Simulation summary

K5Fe2VO6 (I-42d) by PBE+U → atomic volume 19.1 Å3/atom
Zn2SiGeP4 (Pc), +1.2% biaxial strain in the (010) plane by r2SCAN meta-GGA → E_strain 3.402 meV atom⁻¹, average in-plane stress (tensile positive) 2.320 GPa
MoS2 (molybdenum sulfide), 2D sheet, +1.5% in-plane uniaxial strain perpendicular to the shortest lattice vector by REBO (force field) → E_strain 2.841 meV atom⁻¹, uniaxial stress as force per unit width (positive for tension) 2.096 N/m
hexagonal ScIrSb (scandium iridium antimonide) (P-62m) by DFT (PBEsol) → lowest zone-center optical phonon frequency (negative if imaginary) -55.07 cm⁻¹
tetragonal ordered Sc0.5Al0.5N (P4/mmm) by DFT (PBE) → bulk modulus 214 GPa
WSSe, sheet by rSCAN → calculated minimum direct band gap 1.803 eV
monoclinic Fe3CoB4 (iron cobalt boride) (Pm), +2% axial strain along [001] at fixed cross-section by DFT (PBE) → calculated electronic band gap 0.00 eV
monoclinic AuCuSi4Sn4 (C2) by MACE-MPA-0 (machine-learned potential) (remark: without LO-TO splitting) → ω_max(Γ) 335 cm⁻¹
monoclinic ordered Sn0.5Si0.5O2 (P21/c), +2% axial strain along [100] at fixed cross-section by HSE06@PBE → calculated minimum direct band gap 3.718 eV
trigonal NbMo2S3Se3 (P3m1), (0001) biaxial strain, ε = +2.25% by GFN1-xTB (tight binding) (remark: doubtful: it relaxed to a cell whose proportions differ from the given one's by over 8%) → atomic volume 18.6 Å3/atom
rock-salt NaBr (Fm-3m) by revPBE+D3(BJ) → hole effective mass (harmonic mean over directions) 1.021 m_e
trigonal ordered CdSe0.25Te0.75 (P3m1), (0001)-plane biaxial strain: +2%, cell clamped out of plane by HSE06@PBE → calculated electronic band gap 0.98 eV
orthorhombic ordered Ba0.5Sr0.5F2 (Imma) by DFT (PBE) → ρ_calc 4.470 g cm⁻³, ⟨dNN⟩ 2.576 Å, cell length a 8.594 Å, b-axis length 12.12 Å, unit-cell edge length c 8.587 Å
tetragonal La2O2Te (I4/mmm), (001)-plane biaxial strain: +2%, cell clamped out of plane by DFT (PBE) → lowest zone-center optical phonon frequency (negative if imaginary) 53.41 cm⁻¹, mean clamped-ion dielectric constant 7.007
CuCl (P42/ncm) by PBE+D3(BJ) → energy relative to the I41/amd phase -1.51 meV atom⁻¹
orthorhombic WCrO4 (tungsten chromium oxide) (Immm), [001]–[010] shear strain: +4.5% by DFT-LDA → N(E) within ~0.4 eV of EF 0.215 states/eV per atom, largest single-site spin moment (m_max) 2.510 μ_B
CuTe (copper telluride), 2D sheet by DFT (PBEsol) → cell length a 3.183 Å, b-axis length 3.963 Å, ⟨dNN⟩ 2.575 Å, thickness between the outermost atoms 3.816 Å
cubic Mn6GaCuN2 (manganese gallium copper nitride) (Fm-3m) by DFT-LDA → atomic volume 9.9 Å3/atom
C14 TiMn2, (0001) biaxial strain, ε = +2.4% by DFT (PBE) → atomic volume 13.0 Å3/atom [observed: unstrained TiMn2 (P63/mmc): volume 13.27 Å³/atom (diffraction)]
orthorhombic Pb2InNbO6 (lead indium niobium oxide) (Amm2), (100) biaxial strain, ε = -1% by DFT (PBE) → cell length a 8.212 Å, b-axis length 5.959 Å, unit-cell edge length c 6.103 Å, ρ_calc 7.985 g cm⁻³, ⟨dNN⟩ 2.047 Å, shortest O nearest-neighbour distance 1.852 Å
trigonal ordered In0.75Al0.25P0.75As0.25 (P3m1), under uniaxial strain of +0.75% in the [0001] direction by DFT-LDA → CBM effective mass 0.04 m_e
orthorhombic TlFeVF6 (thallium iron vanadium fluoride) (Imma) by PBE+U → largest single-site spin moment (m_max) 3.780 μ_B
rhombohedral ordered In1.5Al0.5O3 (R3), (0001) biaxial strain, ε = -3.6% by r2SCAN meta-GGA → calculated electronic band gap 2.67 eV
tetragonal intermetallic WPd (P4/mmm) by PW91 → N(E) within ~0.4 eV of EF 0.826 states/eV per atom